Calculated properties

Calculations on tetragonal TaAu5 (No. 123) (+1.5% axial strain along [100] at fixed cross-section) with r2SCAN yield a density of states N(E) averaged over approximately E_F ± 0.2 eV of 0.422 states/eV per atom, a total energy per atom referenced to zero strain of 2.565 meV/atom and a uniaxial stress (+ tensile, − compressive) of 3.142 GPa.
Calculations on CuPt-ordered InAs0.5Sb0.5 with PBEsol yield a density of states N(E) averaged over approximately E_F ± 0.2 eV of 0.041 states/eV per atom.
Calculations on orthorhombic VFeCoNi (No. 47) (with the lattice vectors of VFeCoAg) with WC (remark: doubtful) yield a density of states N(E) averaged over approximately E_F ± 0.2 eV of 0.636 states/eV per atom, a Fermi-surface average of v_F of 2.670 10⁵ m/s, a spin polarization around the Fermi energy of -83.32 % and a largest on-site spin moment of 2.092 μB.
Calculations on orthorhombic Zr2NiSi2 (No. 71) (with the lattice vectors of Zr2PdSi2) with vdW-DF yield a density of states N(E) averaged over approximately E_F ± 0.2 eV of 0.837 states/eV per atom.
With BEEF-vdW, we obtain for orthorhombic PdNi3B2 (No. 42) (uniaxial [100] strain of -1%) a density of states N(E) averaged over approximately E_F ± 0.2 eV of 0.608 states/eV per atom, a total energy per atom referenced to zero strain of 0.751 meV/atom and a uniaxial stress (+ tensile, − compressive) of -2.227 GPa.
Calculations on monoclinic VSn2S4Se2 (No. 12) with r2SCAN+rVV10 yield a density of states N(E) averaged over approximately E_F ± 0.2 eV of 0.455 states/eV per atom, a spin polarization around the Fermi energy of 66.99 % and a largest on-site spin moment of 1.469 μB.
Calculations on tetragonal Ta5Nb2 (No. 139) ((001) biaxial strain, ε = -4.5%) with rSCAN (remark: doubtful: the average over energy may be far from the value at the Fermi level itself, and can even change the other way) yield a density of states N(E) averaged over approximately E_F ± 0.2 eV of 1.277 states/eV per atom.
Calculations on U2NBiTe2 (P-4m2) with PBEsol yield a density of states N(E) averaged over approximately E_F ± 0.2 eV of 2.445 states/eV per atom, a spin polarization around the Fermi energy of 85.40 % and a largest on-site spin moment of 2.158 μB.
Calculations on rhombohedral Nb2CSe2 (No. 166) ((0001) biaxial strain, ε = -2%) with LDA (remark: doubtful: the average over energy may be far from the value at the Fermi level itself, and can even change the other way) yield a density of states N(E) averaged over approximately E_F ± 0.2 eV of 0.212 states/eV per atom.
With r2SCAN-L, we obtain for Hf6CN2 (P-31m) (-1.5% biaxial strain in the (10-10) plane, other dimensions held) a density of states N(E) averaged over approximately E_F ± 0.2 eV of 0.808 states/eV per atom.
Calculations on orthorhombic NbIr2Co (No. 40) (with the lattice vectors of WIr2Co) with PBEsol yield a density of states N(E) averaged over approximately E_F ± 0.2 eV of 0.570 states/eV per atom, a Voigt–Reuss–Hill shear modulus of 184.4 GPa, a Young's modulus (Voigt–Reuss–Hill average) of 471.5 GPa, a ν_VRH of 0.279, a polycrystalline P-wave velocity of 6.014 km/s and an isotropic aggregate V_S of 3.331 km/s.
Calculations on Ti3SiB (Cmcm) (at 2 GPa) with HSEsol yield a density of states N(E) averaged over approximately E_F ± 0.2 eV of 0.464 states/eV per atom.
Calculations on orthorhombic PdSn (No. 62) with rSCAN yield a density of states N(E) averaged over approximately E_F ± 0.2 eV of 0.233 states/eV per atom.
Calculations on TiMoInC (P63mc) with HISS yield a density of states N(E) averaged over approximately E_F ± 0.2 eV of 0.289 states/eV per atom.
Calculations on tetragonal Au3Hg4 (No. 139) with PBEsol yield a density of states N(E) averaged over approximately E_F ± 0.2 eV of 0.335 states/eV per atom.
Calculations on Ti3NbMn4 (Pmmm) (+6.75% shear strain between [010] and [100]) with PBEsol yield a density of states N(E) averaged over approximately E_F ± 0.2 eV of 0.926 states/eV per atom, a total energy per atom referenced to zero strain of 10.70 meV/atom and a shear component of the stress tensor of 4.059 GPa.
With r2SCAN, we obtain for monoclinic PtCoGeSi (No. 6) a density of states N(E) averaged over approximately E_F ± 0.2 eV of 0.213 states/eV per atom.
With PBEsol, we obtain for ZrW2 (Fd-3m) a density of states N(E) averaged over approximately E_F ± 0.2 eV of 0.445 states/eV per atom, a Voigt–Reuss–Hill shear modulus of 90.21 GPa, a Young's modulus (Voigt–Reuss–Hill average) of 239.1 GPa, a single-crystal elastic constant C11 of 332.6 GPa, a single-crystal elastic constant C12 of 175.8 GPa and a single-crystal elastic constant C44 of 99.06 GPa.
Calculations on orthorhombic Zr2Al3 (No. 63) with r2SCAN yield a density of states N(E) averaged over approximately E_F ± 0.2 eV of 0.348 states/eV per atom, a Voigt–Reuss–Hill shear modulus of 77.49 GPa, a Young's modulus (Voigt–Reuss–Hill average) of 189.2 GPa, a ν_VRH of 0.221, a polycrystalline P-wave velocity of 6.793 km/s and an isotropic aggregate V_S of 4.065 km/s.
With r2SCAN, we obtain for monoclinic Sr2WTiO6 (No. 12) (uniaxial [100] strain of -2.4%) a density of states N(E) averaged over approximately E_F ± 0.2 eV of 0.283 states/eV per atom, a total energy per atom referenced to zero strain of 5.745 meV/atom and a uniaxial stress (+ tensile, − compressive) of -6.087 GPa.
With PBEsol, we obtain for tetragonal U2OsC2 (No. 139) a density of states N(E) averaged over approximately E_F ± 0.2 eV of 1.583 states/eV per atom and a largest on-site spin moment of 0.037 μB.
With HSE06, we obtain for trigonal Nb3W2Mo4 (No. 164) (remark: doubtful) a density of states N(E) averaged over approximately E_F ± 0.2 eV of 0.441 states/eV per atom.
Calculations on CaCuOTe (P4/nmm) with WC (remark: doubtful) yield a density of states N(E) averaged over approximately E_F ± 0.2 eV of 0.760 states/eV per atom.
With HSE06, we obtain for tetragonal Co2Ag3Al3 (No. 123) a density of states N(E) averaged over approximately E_F ± 0.2 eV of 0.203 states/eV per atom, a spin polarization around the Fermi energy of 0.79 % and a largest on-site spin moment of 1.702 μB.
Calculations on 1T-niobium disulphide (under an applied pressure of 2 GPa) with PBEsol yield a density of states N(E) averaged over approximately E_F ± 0.2 eV of 0.587 states/eV per atom and a Fermi-surface average of v_F of 4.581 10⁵ m/s.
With r2SCAN, we obtain for tetragonal BaCu2P2 (No. 129) ((001) biaxial strain, ε_∥ = +3%, ε_⊥ = 0) a density of states N(E) averaged over approximately E_F ± 0.2 eV of 0.409 states/eV per atom and a direction-averaged in-plane stress σ_ip (positive for tension) of 5.078 GPa.
Calculations on V5RuGe2 (P-4m2) (-2.4% uniaxial strain along [100], other dimensions held) with AM05 yield a density of states N(E) averaged over approximately E_F ± 0.2 eV of 0.552 states/eV per atom.
With rVV10, we obtain for monoclinic IrSnTe4 (No. 10) a density of states N(E) averaged over approximately E_F ± 0.2 eV of 0.429 states/eV per atom, a Voigt–Reuss–Hill shear modulus of 24.74 GPa, a Young's modulus (Voigt–Reuss–Hill average) of 63.60 GPa, a ν_VRH of 0.286, a polycrystalline P-wave velocity of 3.238 km/s and an isotropic aggregate V_S of 1.774 km/s.
In experiments on CrB2 (P6/mmm), the ordered moment is 0.5 μB (for Cr, in a cycloidal order, by neutron scattering, on a very thin sample). With PBEsol+SOC, we obtain for AlB2-type chromium diboride (No. 191) a density of states N(E) averaged over approximately E_F ± 0.2 eV of 0.861 states/eV per atom, a largest on-site spin moment of 0.651 μB and a maximum absolute m_orb over all atomic sites of 0.014 μB.
With OFR2, we obtain for cubic HgSe2 (No. 225) (with the lattice vectors of ZnSe2) a density of states N(E) averaged over approximately E_F ± 0.2 eV of 0.668 states/eV per atom and a Fermi-surface average of v_F of 7.215 10⁵ m/s.
Calculations on hexagonal Ge2Si (No. 189) with AM05 yield a density of states N(E) averaged over approximately E_F ± 0.2 eV of 0.432 states/eV per atom.
With PBEsol, we obtain for rhombohedral Sc4AgNi2Cd (No. 166) a density of states N(E) averaged over approximately E_F ± 0.2 eV of 0.748 states/eV per atom, a Voigt–Reuss–Hill shear modulus of 30.28 GPa, a Young's modulus (Voigt–Reuss–Hill average) of 82.48 GPa, a single-crystal elastic constant C11 of 142.2 GPa, a single-crystal elastic constant C12 of 80.91 GPa and a single-crystal elastic constant C13 of 76.75 GPa.